1. TiZrO4 (Cmmm), on the lattice of TiGeO4: GGA-PBE (remark: without LO-TO splitting) highest-frequency Γ mode without LO–TO splitting 933 1/cm; vs lab value: unstrained TiZrO4 (zirconium titanate, Zr/Ti disordered, Pbcn): highest zone-centre phonon 790 cm⁻¹ (powder, Raman spectroscopy)
2. GeSi3O8 (C2), -2% biaxial strain in the (001) plane: SevenNet-l3i5 (machine-learned potential) E(ε) − E(0) 2.183 meV atom⁻¹, ⟨σ_∥⟩ (tension positive) -1.161 GPa
3. FePdCo2 (I4/mmm), +2.4% biaxial strain in the (001) plane, other dimensions held: GGA-PBEsol net magnetic moment μ 1.66 Bohr magnetons per atom
4. HfMo2Nb2N5 (I4mm): GGA-PBEsol V/N 10.5 Å³/atom
5. DyCo12B6 (R-3m): GGA-PBE V/N 9.9 Å³/atom
6. MnPS3 (C2/m), +1.6% biaxial strain in the (001) plane: optB88-vdW maximum atom-resolved spin moment 4.270 Bohr magnetons, E(ε) − E(0) 4.177 meV atom⁻¹, ⟨σ_∥⟩ (tension positive) 2.002 GPa; vs lab value: unstrained MnPS3 (C2/m): ordered moment 4.43 μB (for Mn, by neutron diffraction)
7. AsInS2Te (Imm2): GGA-PBE ρ_calc 4.019 g/cc, mean nearest-neighbour (NN) spacing 2.489 Å, a-axis length 7.751 Å, cell length b 8.387 Å, c 9.697 Å, mean bond length between the As site and its 4 nearest neighbours 2.568 Å
8. lonsdaleite (C) (P63/mmc): GW (G0W0@PBE) theoretical E_g 4.46 eV; vs lab value: C (diamond, Fd-3m): band gap 5.47 eV (300 K)
9. SrLaFe2O6 (P4/mmm), +2% uniaxial strain along [001]: GGA-PBEsol theoretical E_g 0.00 eV
10. BAl2N3 (P3m1), at 6 GPa: HSE06@PBE theoretical minimum vertical band gap 5.453 eV
11. CdMg2ZnS3Se (Cm), +2.4% biaxial strain in the (001) plane, other dimensions held: PBEsol+D3(BJ) direction-averaged hole mass m_h (harmonic mean) 0.468 mₑ, E(ε) − E(0) 10.08 meV atom⁻¹, ⟨σ_∥⟩ (tension positive) 3.021 GPa
12. Li (Im-3m): LAK DOS within ~0.2 eV of E_F 0.416 states/eV per atom, mean Fermi velocity ⟨v_F⟩ 9.668 10⁵ m/s, Drude ħω_p (rms average over x, y and z) 7.180 eV, bulk resistivity × MFP, directional mean 9.445 10⁻¹⁶ Ω m²; vs lab value: plasma energy 6.4 eV (by fitting optical data)
13. WS2 (P63/mmc), +2.4% uniaxial strain along [11-20], other dimensions held: PBE+D3(BJ) direction-averaged hole mass m_h (harmonic mean) 0.600 mₑ, E(ε) − E(0) 7.146 meV atom⁻¹, uniaxial normal stress (compression negative) 5.546 GPa; vs lab value: WS2 (single layer, P63/mmc): hole mass 0.4 m_e (monolayer, film, 110 K, ARPES)
14. ZrReCo (Amm2): GGA-PBE V/N 15.7 Å³/atom
15. PbGe (I-4m2): GGA-PBE ΔH_f 0.29 eV per atom
16. V4C3N (Pm-3m), on the lattice of Ti4C3N: GGA-PBE net magnetic moment μ 0.00 Bohr magnetons per atom
17. SnSe2, two-dimensional structure: AM05 ionization energy 5.95 eV
18. orthorhombic PbHfO3 (Pbam), +1% uniaxial strain along [010], other dimensions held: CHGNet 0.3.0 (machine-learned potential) E(ε) − E(0) 0.936 meV atom⁻¹, uniaxial normal stress (compression negative) 2.124 GPa
19. InAlSbAs (Pmm2): PET-MAD-S 1.6 (machine-learned potential) V/N 28.7 Å³/atom
20. K2SiO3 (C2/c): rev-vdW-DF2 (remark: doubtful: it includes the strain energy of another functional's geometry) ΔH_f -2.26 eV per atom; vs lab value: K2SiO3 (phase not stated): formation enthalpy -365.9 kcal/mol, or -2.644 eV/atom (298 K)
21. CoBiSb (P21/c): GGA-PBE maximum atom-resolved spin moment 0.000 Bohr magnetons
22. full-Heusler TaRu2Al: GGA-PBEsol V/N 14.4 Å³/atom
23. LaCo4B4 (P42/n): GGA-PBE V/N 10.7 Å³/atom
24. Cu3Ag3Sn2 (Pmm2), +2% biaxial strain in the (001) plane: GGA-PBE DOS within ~0.2 eV of E_F 0.260 states/eV per atom